Formula	Symmetry	Case	measured	Functional	Remark	Result
WTiMo2Te8	P3m1	-	-	rev-vdW-DF2	-	formation energy -0.28 eV/atom
AlBN2	P-4m2	-	-	DFT-PBE	-	lowest optical phonon at the zone centre (negative if imaginary) 425.7 cm⁻¹; mean electronic relative permittivity 4.825; long-wavelength refractive index (mean over directions) 2.197; birefringence (extraordinary less ordinary index) 0.004
Ni6MgAlC2	P4/mmm	+3% biaxial strain in the (001) plane	-	DFT-PBE	-	strain normal to the (001) plane -1.846 %
MgZn5O6	P-4m2	+1.5% uniaxial strain along [100]	-	PET-OMAD-S (machine-learned potential)	-	energy relative to the unstrained cell 0.900 meV/atom; uniaxial stress, positive in tension 1.625 GPa
Y3Si2Br	P-3m1	-	-	PET-OMAD-S (machine-learned potential)	-	bulk modulus 44 GPa
EuBi3	P4/mmm	on the lattice of EuSn3	-	DFT-r2SCAN	-	magnetic moment 0.00 μB/atom
BiSbGa2Te6	-	isolated sheet, +6% biaxial strain in its plane	-	GLLB-SC	-	hole mass (harmonic mean over directions) 0.563 m_e
KBiHf2O6	Amm2	-	-	SevenNet-l3i5 (machine-learned potential)	-	volume 14.4 Å³/atom
Ta2Nb2MoC5	R-3m	+1% biaxial strain in the (0001) plane	-	DFT-PBE	-	lattice constant a 3.183 Å; lattice constant c 38.32 Å; density 10.43 g/cm³; mean distance to the nearest neighbour 2.233 Å; shortest distance from Mo to its first shell of neighbours 2.213 Å; longest distance from Mo to its first shell of neighbours 2.213 Å
Sn3Nb3C4Ge2	P3m1	-	-	rev-vdW-DF2	-	density 6.168 g/cm³; mean distance to the nearest neighbour 2.221 Å; lattice constant a 3.368 Å; lattice constant c 22.69 Å; mean distance from the Nb site to its first shell of neighbours 2.076 Å
KGaO2	Fd-3m	at 5 GPa	-	HSE06@PBE	-	calculated smallest direct gap 4.262 eV
LaOBiS2	P4/nmm	-0.75% uniaxial strain along [110]	-	PET-MAD-S 1.6+D3(BJ) (machine-learned potential)	without LO-TO splitting	highest zone-center phonon 500 cm-1
KBiTi2O6	Amm2	-	-	DFT-PBEsol	doubtful: it includes the strain energy of another functional's geometry	formation energy -2.50 eV/atom
ordered GeS0.5Se0.5	-	isolated sheet, -1% biaxial strain in its plane	-	DFT-PBEsol	doubtful	longest distance from Ge to its first shell of neighbours 2.921 Å
Ti2CSn	P63/mmc	on the lattice of Hf2CSn	-	DFT-PBE	-	mean distance to the nearest neighbour 2.458 Å; mean distance from the Ti site to its 3 nearest neighbours 2.214 Å
HfVS4	P-3m1	+2% biaxial strain in the (0001) plane, other dimensions held	-	DFT-PBE	-	magnetic moment 0.18 μB/atom
Ca2Tl3VO6	Fddd	-	-	DFT-r2SCAN	-	magnetic moment 0.00 μB/atom
TiSiC2	P3m1	-	-	DFT (LDA)	-	density of states within about 0.4 eV of the Fermi level 0.452 states/eV per atom
Fe2PI	P-6m2	-	-	DFT-PBE	-	formation energy 0.08 eV/atom
Ga2CS	R3m	+2% uniaxial strain along [0001]	-	DFT-PBE	doubtful	static dielectric constant 12.7
L12 Pd3Fe	Pm-3m	-	ordered moment = 2.73 μB (AuCu3 type, for Fe, literature value, atomic order possibly incomplete)	LDA (VWN)	-	density of states within about 0.2 eV of the Fermi level 0.964 states/eV per atom; mean Fermi velocity 2.810 10⁵ m/s; spin polarisation near the Fermi level -46.34 %; largest spin moment on one atom 3.280 μB
δ-HfN	-	-0.8% biaxial strain in the (001) plane	unstrained HfN (Fm-3m): volume = 11.53 Å³/atom (diffraction)	PET-OMat-S (machine-learned potential)	-	volume 11.5 Å³/atom
ScGa2AlO6	R3	-	-	DFT-PBE	-	volume 10.2 Å³/atom
BiBr	C2/m	on the lattice of BiI	-	PBEsol+D3(BJ)	-	calculated band gap 0.52 eV